Computed values

- sodium actinium telluride NaAcTe2 [Fm-3m]: r²SCAN+rVV10 E_f -1.52 eV atom⁻¹
- LiPaRh2 intermetallic [Fm-3m]: DFT-r2SCAN E_f -0.58 eV atom⁻¹
- thorium ruthenium boride ThRu3B2 [P6/mmm]: r²SCAN+rVV10 E_f -0.55 eV atom⁻¹
- manganese nickel gallium silicide MnNi3Ga3Si2 [Cm]: DFT-r2SCAN E_f -0.29 eV atom⁻¹
- TlOF [Pbcm]: r²SCAN+rVV10 E_f -1.41 eV atom⁻¹
- palladium selenide PdSe [R-3m]: r²SCAN+rVV10 E_f -0.20 eV atom⁻¹
- tin oxide SnO2 [P-3m1]: rev-vdW-DF2 E_f -1.59 eV atom⁻¹; vs lab value: SnO2 (tetragonal, P42/mnm): formation enthalpy -581 kJ/mol, or -2.01 eV/atom (293 K)
- orthorhombic NbKO3: r²SCAN+rVV10 E_f -2.83 eV atom⁻¹; vs lab value: formation enthalpy -1336 kJ/mol (orthorhombic perovskite, powder, 298 K, oxide melt solution calorimetry with thermochemical cycle)
- Y2O2Te [I4/mmm]: r²SCAN+rVV10 E_f -3.30 eV atom⁻¹
- Ba2AuO2Br [Immm]: r²SCAN+rVV10 E_f -2.16 eV atom⁻¹
- skippenite (Bi2TeSe2): HSE06+D3 E_f -0.33 eV atom⁻¹; vs lab value: formation enthalpy -128 kJ/mol
- Cu2GeI4 [P2/m]: optB86b-vdW E_f -0.20 eV atom⁻¹
- potassium tungsten phosphide K2W3P3 [P-6m2]: DFT-PBE E_f -0.30 eV atom⁻¹
- chalcopyrite SnZnAs2 [I-42d]: HSE06+D3 E_f -0.22 eV atom⁻¹; vs lab value: formation enthalpy -58.6 kJ/mol, or -0.152 eV/atom
- radium strontium oxide RaSrO2 [R-3m]: DFT-r2SCAN E_f -2.70 eV atom⁻¹
- calcium nickel platinum silicide CaNiPtSi2 [I4mm], no spin: DFT-r2SCAN E_f -0.72 eV atom⁻¹